First-principles data

We ran PBEsol+D3 on the (001) surface of NaAsF6 [Fm-3m] (4.0 Å film) and found that its E_vac − E_CBM is 4.43 eV.

When a (111) film of CaCl2 (about 8 Å thick, with F for the outermost Cl) is calculated with PBE+D3, the E_vac − E_CBM is 1.58 eV.

When the (010) GeSi2N4 surface [P2_1/m, no. 11] (7.4 Å film) is calculated with PBE+D3(BJ), the E_vac − E_CBM is 4.75 eV.

We ran HSE06@PBE on an isolated sheet of alpha-GeSe [Pnma, no. 62] (3 layers) and found that its E_vac − E_CBM is 3.40 eV. In the lab, GeSe (Pnma) shows an electron affinity of 4.27 eV (ionisation energy less the band gap).

When a (110)-oriented film of BeSnP2 (about 10 Å thick (on the ordered crystal's own axes), with Sb for the outermost P) is calculated with HSE06@PBE, the E_vac − E_CBM is 3.93 eV.

When the (11-20) Li2TaNbO6 surface [R-3, no. 148] (7.7 Å film) is calculated with DFT-PBE, the E_vac − E_CBM is 4.21 eV.

When the (110) LiSi2N3 surface [Cmc2_1, no. 36] (4.6 Å film) is calculated with DFT (LDA), the E_vac − E_CBM is 2.25 eV.

When an isolated sheet of In4Te2SeS is calculated with DFT-PBEsol (remark: doubtful), the E_vac − E_CBM is 4.22 eV.

We ran PBE+D3(BJ) on an isolated sheet of InTe [R3m, no. 160] (3 layers) (remark: doubtful) and found that its E_vac − E_CBM is 4.19 eV.

When a (10-10) film of InN (about 12 Å thick, with Sc for the outermost In) is calculated with DFT-PBEsol, the E_vac − E_CBM is 2.94 eV.

When the (11-20) CdSiCTe surface [R3m, no. 160] (5.8 Å film) is calculated with DFT (LDA), the E_vac − E_CBM is 4.75 eV.

We ran AM05 on the (110) facet of thortveitite (Sc2Si2O7) (5.0 Å film) and found that its E_vac − E_CBM is 3.01 eV.

When an isolated sheet of 1T-HfSe2 [P-3m1, no. 164] (4 layers) is calculated with DFT-PBE, the E_vac − E_CBM is 5.08 eV.

When an isolated sheet of Bi2Sb2Se3Te3 is calculated with DFT-PBEsol (remark: doubtful), the E_vac − E_CBM is 4.81 eV.

We ran PW91 on the (110) ordered RbCl0.5Br0.5 surface [P4/mmm, no. 123] (5.8 Å film) and found that its E_vac − E_CBM is 1.67 eV.

When the (100) ordered In0.75Ga0.25Te surface [I-42m, no. 121] (12.3 Å film) is calculated with DFT (LDA), the E_vac − E_CBM is 4.81 eV.

When the (101) tetragonal PtS surface (18.3 Å film) is calculated with DFT-r2SCAN, the E_vac − E_CBM is 5.05 eV.

We ran DFT-PBEsol on the (11-20) surface of CdHgS2 [R3m] (6.2 Å film) and found that its E_vac − E_CBM is 4.42 eV.

When the (010) surface of MgZnO2 [C2/m] (7.6 Å film) is calculated with DFT-PBEsol, the E_vac − E_CBM is 4.13 eV.

We ran rSCAN on the (001) surface of LiH [Fm-3m] (22.1 Å film) and found that its E_vac − E_CBM is 1.56 eV.

We ran DFT-PBE on the (110) surface of ZrPtGe [F-43m] (10.8 Å film) and found that its E_vac − E_CBM is 3.83 eV.

We ran DFT-HSE06 on an isolated sheet of Sc3Sb3Se2STe6 (remark: doubtful) and found that its E_vac − E_CBM is 3.23 eV.

When the (11-20) ordered Ga0.8Al0.2As surface [Cm, no. 8] (6.0 Å film) is calculated with MS2, the E_vac − E_CBM is 4.86 eV.

When the (0001) alpha-quartz SiO2 surface [P3_221, no. 154] (7.3 Å film) is calculated with DFT-PBE, the E_vac − E_CBM is 4.84 eV. In experiments on SiO2 (amorphous), the electron affinity is 0.9 eV (300 K, approximate).

We ran DFT (LDA) on the (11-20) surface of Ga5P3As2 [R3m] (4.0 Å film) and found that its E_vac − E_CBM is 3.87 eV.

When the (110) HfGeTe4 surface [Cmc2_1, no. 36] (7.7 Å film) is calculated with DFT-PBE, the E_vac − E_CBM is 4.10 eV.

We ran DFT-HSE06 on the (100) rutile SnO2 surface (7.2 Å film) and found that its E_vac − E_CBM is 6.04 eV. Measurements on SnO2 (P42/mnm) find an electron affinity of 5 eV.

We ran DFT-PBE on the (010) orthorhombic KCNS surface (13.1 Å film) and found that its E_vac − E_CBM is 1.77 eV.

When the (11-20) BaHfSbBi surface [R3m, no. 160] (8.8 Å film) is calculated with DFT-PBE, the E_vac − E_CBM is 3.39 eV.

We ran DFT-HSE06 on the (11-20) CdHgSSe surface [R3m, no. 160] (4.2 Å film) and found that its E_vac − E_CBM is 3.68 eV.

We ran HSE06@PBE on the (001) B1 CaSe surface (11.8 Å film) and found that its E_vac − E_CBM is 2.01 eV. In the lab, CaSe (Fm-3m) shows an electron affinity of 2.32 eV (temperature dependence of conductivity and thermionic emission).

When the (11-20) ordered AlP0.5Sb0.5 surface [R3m, no. 160] (10.3 Å film) is calculated with DFT (LDA), the E_vac − E_CBM is 4.79 eV.